Computed values

Crystal & Space group & System & Theory & Remark & Result & experiment \\
\hline
Ag2BaAs4 & Fddd, orthorhombic & - & hybrid DFT (HSE06) & doubtful & calculated smallest direct gap 0.924 eV & - \\
Hg3BeSe2Te2 & R3m & - & PET-MAD-S 1.6 (machine-learned potential) & - & lowest Γ-point phonon frequency excluding acoustic modes (imaginary reported as negative) 18.99 cm-1 & - \\
NiAs-type magnesium telluride & P63/mmc, hexagonal & sheared by +3% between the [1-100] and [11-20] axes & hybrid DFT (HSE06) & - & calculated smallest direct gap 2.703 eV & unstrained MgTe (F-43m): band gap 3.6 eV \\
PbSn2Ta9 & C2/m, monoclinic & -3.6% (100) biaxial strain & hybrid DFT (HSE06) & - & lowest Γ-point phonon frequency excluding acoustic modes (imaginary reported as negative) 59.48 cm-1 & - \\
CdMg2CaO4 & Cmmm, orthorhombic & -3% (001) biaxial strain & hybrid DFT (HSE06) & - & calculated smallest direct gap 4.656 eV & - \\
AlMn2 & I4/mcm, tetragonal & - & rSCAN & not the ground state; doubtful: it includes the strain energy of another functional's geometry & formation enthalpy 0.48 eV/atom & - \\
GaNiTi & I4mm, tetragonal & - & DFT (PBEsol) & without LO-TO splitting & highest phonon wavenumber at q = 0 (without LO–TO splitting) 263 cm-1 & - \\
NbLiTeO6 & R3, rhombohedral & - & TASK & - & hole conductivity effective mass (directional harmonic mean) 3.256 m0 & - \\
VTiZr2N4 & P3m1, trigonal & cell parameters taken from Zr2TiNbN4 & DFT-LDA & - & calculated band-gap energy 0.00 eV & - \\
AuLaOS & P4/nmm, tetragonal & - & DFT (r2SCAN) & - & hole conductivity effective mass (directional harmonic mean) 0.563 m0 & - \\
ZnCaBa2O4 & Cmmm, orthorhombic & - & DFT (PBEsol) & - & hole conductivity effective mass (directional harmonic mean) 1.089 m0; largest normal-mode wavenumber at the simulation cell's Brillouin-zone center 463.4 cm-1 & - \\
cubic boron nitride & - & - & DFT (PBEsol) & - & mean phonon thermal conductivity κ_ph at a temperature of 300 K 874.3 W/(m K); Tr(κ_L)/3 at 300 K with zero isotopic mass variance 1839 W/(m K) & thermal conductivity 740 W/(m K) (cubic, 296 K) \\
rock-salt indium nitride & Fm-3m, cubic & -2.4% biaxial strain parallel to (110), zero out-of-plane strain & SOGGA & without LO-TO splitting & highest phonon wavenumber at q = 0 (without LO–TO splitting) 367 cm-1 & InN (F-43m): highest zone-centre phonon 457 cm⁻¹ (film, Raman scattering) \\
LiO (lithium peroxide) & P42/mnm, tetragonal & -3% (001) biaxial strain & hybrid DFT (HSE06) & - & calculated band-gap energy 5.54 eV & unstrained LiO (P63/mmc): optical gap 3.0 eV (powder, 295 K, UV/Vis diffuse reflectance) \\
Nb3TaB4 & Cm, monoclinic & - & DFT (PBEsol) & - & formation enthalpy -0.86 eV/atom & - \\
CuSr2 & Pnnm, orthorhombic & - & r2SCAN+D3(BJ) & doubtful: it includes the strain energy of another functional's geometry & formation enthalpy 0.08 eV/atom & - \\
ZnNb2C & P63/mmc, hexagonal & -1% (10-10) biaxial strain & hybrid DFT (HSE06) & without LO-TO splitting & highest phonon wavenumber at q = 0 (without LO–TO splitting) 692 cm-1 & - \\
Mo9W2Nb & Immm, orthorhombic & - & HISS & - & density of states within about 0.4 eV of the Fermi energy 0.387 states/eV per atom & - \\
Ru2Nb2CN3 & P2/m, monoclinic & - & revTPSS & - & density of states within about 0.2 eV of the Fermi energy 0.438 states/eV per atom & - \\
In2Al2P3Sb & Pmm2, orthorhombic & - & DFT (r2SCAN) & - & calculated band-gap energy 1.25 eV & - \\
Rh2CaO6 & P-31m, trigonal & - & hybrid DFT (HSE06) & - & calculated band-gap energy 0.00 eV & - \\
ZrScBa2O6 & Fm-3m, cubic & - & DFT-LDA & - & lowest Γ-point phonon frequency excluding acoustic modes (imaginary reported as negative) 35.64 cm-1 & - \\
MoCoN2 & P63mc, hexagonal & - & DFT (PBEsol) & - & bulk modulus B_0 301 GPa & - \\
RaMgPH & P3m1 & +1% biaxial strain in the (0001) plane, other dimensions held & PET-MAD-S 1.6+D3(BJ) (machine-learned potential) & - & lowest Γ-point phonon frequency excluding acoustic modes (imaginary reported as negative) 103.3 cm-1 & - \\
InAlCu4Sc6 & I4/mmm, tetragonal & - & PET-OMAD-S (machine-learned potential) & - & G_VRH 39.09 GPa; Young's modulus E in the Hill approximation 101.3 GPa; largest normal-mode wavenumber at the simulation cell's Brillouin-zone center 269.6 cm-1; mixing enthalpy with respect to P4/mmm Sc3Cu2Al and P4/mmm Sc3Cu2In 5.804 meV/atom; Poisson's ratio ν_H in the Hill approximation 0.296; polycrystalline longitudinal elastic wave velocity v_l 5.111 km s⁻¹ & - \\
MgTa2Sn & P4/mmm & - & DFT (r2SCAN) & - & ρ 11.13 g cm⁻³; mean NN distance 2.881 angstrom; a-axis lattice constant 4.074 angstrom; lattice constant c 4.537 angstrom; average of the 12 shortest interatomic distances from the Ta site 2.993 angstrom & - \\
GaAl3N3As & Cm & at 4 GPa & MVS & - & density of states within about 0.2 eV of the Fermi energy 0.047 states/eV per atom & - \\
NiB4 & R-3m, rhombohedral & -1% (0001) biaxial strain & hybrid DFT (HSE06) & - & density of states within about 0.2 eV of the Fermi energy 0.097 states/eV per atom; strain energy 1.867 meV/atom; average of the two in-plane principal stresses (tension taken as positive) -4.289 GPa & - \\
Cu2NbTaSi4 & P4mm, tetragonal & - & PET-OMAD-S (machine-learned potential) & - & bulk modulus B_0 162 GPa & - \\
Zn2Ru3Si & Cmmm, orthorhombic & - & DFT (PBEsol) & without LO-TO splitting & highest phonon wavenumber at q = 0 (without LO–TO splitting) 386 cm-1 & - \\
InYSe2 & R-3m, rhombohedral & - & PET-OMat-S (machine-learned potential) & - & bulk modulus B_0 37 GPa & - \\
ReNb2ZrS8 & P3m1, trigonal & -0.8% (0001) biaxial strain & HSE06+D3(BJ) & - & net magnetization 0.13 μB per atom & - \\